First-principles data

Formula	Space group	System	Functional	Result	measured
TiNbZn2	P4/mmm, no. 123	-	LDA	electronic density of states near the Fermi level (within about 0.2 eV) 0.727 states/eV per atom; Fermi-surface average of v_F 3.808 10⁵ m/s	-
FeAl	Cmcm, no. 63	-	PBEsol	formation energy -0.15 eV/atom	FeAl (Pm-3m): formation enthalpy -50 kJ/mol (thermochemical measurement)
GaAl4P5	I-4, no. 82	(001) in-plane biaxial strain of -0.8%	DD-RSH-CAM	computed E_g 2.29 eV	-
KLi2P	R3m, no. 160	-	PET-OMat-S+D3(BJ) (machine-learned potential)	B_0 25 GPa	-
Ca3Te2Se	Immm, no. 71	-	PBEsol	polycrystalline shear wave velocity 2.547 km s⁻¹; Debye characteristic temperature from elastic data 273.1 K	-
Sc2ZrPd3	Immm, no. 71	-	r2SCAN	cell parameter a 3.411 angstrom; lattice constant b 4.376 angstrom; unit cell dimension c 15.11 angstrom; D_calc 7.368 g/cc; mean nearest-neighbour distance 2.743 angstrom; average nearest-neighbor distance around Pd (CN = 9) 2.878 angstrom	-
In2Si2O7	P2_1/c, no. 14	-	DD-r²SCANH	computed E_g 6.33 eV	-
KCd2InTe4	I-42m, no. 121	-	r²SCAN+D3(BJ)-ATM	formation energy -0.60 eV/atom	-